First-principles data

When rhombohedral Ga3InO6 (R3) is calculated with GGA-PBEsol, the length of lattice vector a is 5.136 Å and the c lattice constant is 13.70 Å.
We ran r²SCAN+rVV10 on W4SSe7 (Pm) and found that its length of lattice vector a is 5.685 Å, its lattice parameter b is 3.283 Å and its c lattice constant is 13.09 Å.
When substitutional Te on the Sb site (next to 1 Al and 3 In) in monoclinic Al3In2Sb2As3 (Cm) (site fraction 1/6) is calculated with r²SCAN, the length of lattice vector a is 7.439 Å, the lattice parameter b is 4.281 Å, the c lattice constant is 17.66 Å, the avg. dopant–NN distance (4 neighbors) is 2.827 Å and the change in average atomic volume is 0.977 %.
When hexagonal close-packed aluminum is calculated with GGA-PBEsol, the length of lattice vector a is 2.843 Å, the c lattice constant is 4.676 Å, the ρ_calc is 2.737 g/cc, the mean NN distance is 2.843 Å and the separation of the closest pair of atoms is 2.843 Å. In experiments on Al (Fm-3m), the density is 2.71 g/cm³ (rolled).
We ran r²SCAN on delafossite CuAlO2 (R-3m) and found that its length of lattice vector a is 2.843 Å and its c lattice constant is 16.97 Å. Experimentally, CuAlO2 (R-3m) has a = 2.858, c = 16.929 Å (powder X-ray diffraction).
We ran GGA-PBEsol on substitutional N on the C site (site 4 of 5) in 15R-silicon carbide (N doping level: 20%) and found that its length of lattice vector a is 3.080 Å, its c lattice constant is 37.27 Å, its avg. dopant–NN distance (4 neighbors) is 1.872 Å and its change in average atomic volume is -1.405 %.
We ran GGA-PBE on cubic AlPdLi2 (F-43m) and found that its length of lattice vector a is 6.103 Å, its ρ_calc is 4.303 g/cc, its mean NN distance is 2.643 Å and its separation of the closest pair of atoms is 2.643 Å. In the lab, it shows a = 6.033 Å (diffraction).
We ran GGA-PBE on trigonal GaInAsSb (P3m1) and found that its length of lattice vector a is 4.373 Å and its c lattice constant is 14.45 Å.
We ran GGA-PBEsol on monoclinic AlGa3P2As2 (Cm) and found that its length of lattice vector a is 13.04 Å, its lattice parameter b is 3.929 Å, its c lattice constant is 6.800 Å, its ρ_calc is 4.338 g/cc, its mean NN distance is 2.383 Å and its lattice angle β of the conventional cell is 100.0 deg.
When In2GaAl2P5 (Cm) is calculated with GGA-PBE, the length of lattice vector a is 13.30 Å, the lattice parameter b is 4.015 Å and the c lattice constant is 9.842 Å.
When substitutional Ag on the Cd site (site 2 of 3) in trigonal Zn2Cd3MgS6 (P3m1) (site fraction 1/9) is calculated with GGA-PBE, the length of lattice vector a is 4.026 Å, the c lattice constant is 20.05 Å, the avg. dopant–NN distance (4 neighbors) is 2.498 Å and the change in average atomic volume is -0.681 %.
We ran r²SCAN on substitutional Ga on the Si site (9-fold site) in hexagonal ReHfSi (P-62m) (Ga doping level: 11.1%) and found that its length of lattice vector a is 6.955 Å, its c lattice constant is 3.375 Å, its avg. dopant–NN distance (9 neighbors) is 2.707 Å and its change in average atomic volume is 0.514 %.
We ran GGA-PBEsol on MgAgAs-type SnAuSc and found that its length of lattice vector a is 6.419 Å. Experiment gives it a = 6.422 Å (MgAgAs type, X-ray powder diffraction).
We ran GGA-PBEsol on substitutional La on the Y site in rhombohedral yttrium oxide (R-3c) (site fraction 1/12) and found that its length of lattice vector a is 5.785 Å, its c lattice constant is 14.99 Å, its avg. dopant–NN distance (6 neighbors) is 2.414 Å and its change in average atomic volume is 1.466 %.
When pyrite-type magnesium ditelluride is calculated with GGA-PBE, the length of lattice vector a is 7.105 Å, the ρ_calc is 5.175 g/cc, the mean NN distance is 2.852 Å and the separation of the closest pair of atoms is 2.790 Å. In the lab, MgTe2 (Pa-3) shows a = 7.025 Å (diffraction).
When substitutional Ga on the Cd site in orthorhombic Zn2CdMgO4 (Pmm2) (doped at 1 in 4, biaxially strained by -3% in the (100) plane (tetragonal {100})) is calculated with LDA, the length of lattice vector a is 3.348 Å, the lattice parameter b is 6.398 Å, the c lattice constant is 4.461 Å, the avg. dopant–NN distance (4 neighbors) is 1.861 Å and the change in average atomic volume is -0.727 %.
We ran r²SCAN on Ga substituting for Al (site 1 of 4) in Ti2NbAl9 (C2/m) (1 in 18) and found that its length of lattice vector a is 13.80 Å, its lattice parameter b is 5.401 Å, its c lattice constant is 5.074 Å, its avg. dopant–NN distance (12 neighbors) is 2.817 Å and its change in average atomic volume is -0.014 %.
We ran r²SCAN on In substituting for Si (next to 2 Ge and 2 Si) in SiGe (I-4m2) (1 in 15) and found that its length of lattice vector a is 3.957 Å, its c lattice constant is 16.69 Å, its avg. dopant–NN distance (4 neighbors) is 2.566 Å and its change in average atomic volume is 1.997 %.
When rhombohedral InNaF4 (R-3m) is calculated with GGA-PBEsol, the length of lattice vector a is 3.822 Å and the c lattice constant is 18.21 Å.
We ran PBE+D3(BJ) on substitutional Cd on the In site (site 1 of 3) in trigonal GaIn3Se3S (P3m1) (at a (0001) biaxial strain of +3% (ordered structure's axes), site fraction 1/12) and found that its length of lattice vector a is 4.036 Å, its c lattice constant is 15.95 Å, its avg. dopant–NN distance (4 neighbors) is 2.677 Å and its change in average atomic volume is -0.862 %.
When substitutional In on the Cd site (site 1 of 5) in rhombohedral Cd5S3Se2 (R3m) (In doping level: 20%) is calculated with GGA-PBEsol, the length of lattice vector a is 4.260 Å, the c lattice constant is 51.63 Å, the avg. dopant–NN distance (4 neighbors) is 2.631 Å and the change in average atomic volume is 3.508 %.
We ran GGA-PBEsol on Ru substituting for Co in Hf2CoCuGe2 (R3m) (1 in 4) and found that its length of lattice vector a is 4.144 Å, its c lattice constant is 20.34 Å, its avg. dopant–NN distance (8 neighbors) is 2.565 Å and its change in average atomic volume is 2.134 %.
We ran GGA-PBE on orthorhombic tridymite (silica) (C2221) and found that its length of lattice vector a is 5.042 Å, its lattice parameter b is 8.898 Å, its c lattice constant is 8.397 Å, its ρ_calc is 2.119 g/cc, its mean NN distance is 1.620 Å and its separation of the closest pair of atoms is 1.616 Å. In experiments on it, a = 5.034, b = 8.755, c = 8.212 Å (diffraction, on the paper's own axes) and the density is 2.26 g/cm³ (α-tridymite, natural mineral).
We ran GGA-PBEsol on substitutional Zn on the As site (next to 3 As, 2 Hf and 3 Mo) in monoclinic MoHfAs4 (Cm) (site fraction 1/24) and found that its length of lattice vector a is 9.367 Å, its lattice parameter b is 3.350 Å, its c lattice constant is 7.813 Å, its avg. dopant–NN distance (8 neighbors) is 2.913 Å and its change in average atomic volume is -0.089 %.
When α-tin selenide is calculated with rev-vdW-DF2, the length of lattice vector a is 11.71 Å, the lattice parameter b is 4.208 Å and the c lattice constant is 4.439 Å. Experiment gives SnSe (Pnma) a = 11.5, b = 4.15, c = 4.44 Å (orthorhombic GeS-type layered (gamma phase), ceramic, 300 K, Pnma setting, powder XRD, on the paper's own axes).
We ran GGA-PBEsol on vacancy-ordered double perovskite WRb2Cl6 (Fm-3m) and found that its length of lattice vector a is 9.816 Å, its ρ_calc is 3.985 g/cc, its mean NN distance is 2.607 Å and its separation of the closest pair of atoms is 2.360 Å. In the lab, it shows a = 9.957 Å (293 K, diffraction).
When substitutional W on the Ti site in trigonal Ti2HfC3 (P-3m1) (W doping level: 25%) is calculated with r²SCAN, the length of lattice vector a is 3.140 Å, the c lattice constant is 7.691 Å, the avg. dopant–NN distance (6 neighbors) is 2.192 Å and the change in average atomic volume is -0.084 %.
We ran r²SCAN on substitutional Ga on the Zn site in CdSb-type zinc monoantimonide (Ga doping level: 6.25%) and found that its length of lattice vector a is 6.223 Å, its lattice parameter b is 7.760 Å, its c lattice constant is 8.162 Å, its avg. dopant–NN distance (5 neighbors) is 2.798 Å and its change in average atomic volume is 0.738 %.
We ran GGA-PBEsol on Hf4Al2CN (P-3m1) and found that its length of lattice vector a is 3.207 Å and its c lattice constant is 14.20 Å.
We ran GGA-PBE on trigonal GaInBAs3 (P3m1) and found that its length of lattice vector a is 3.953 Å and its c lattice constant is 9.877 Å.
We ran GGA-PBEsol on orthorhombic Al4CuAu (Cmme) and found that its length of lattice vector a is 5.156 Å, its lattice parameter b is 8.558 Å, its c lattice constant is 8.673 Å, its ρ_calc is 6.395 g/cc, its mean NN distance is 2.575 Å and its separation of the closest pair of atoms is 2.543 Å.
We ran GGA-PBEsol on substitutional Al on the Ga site in trigonal GaInAs2 (P3m1) (site fraction 1/9) and found that its length of lattice vector a is 4.144 Å, its c lattice constant is 6.846 Å, its avg. dopant–NN distance (4 neighbors) is 2.498 Å and its change in average atomic volume is 0.053 %.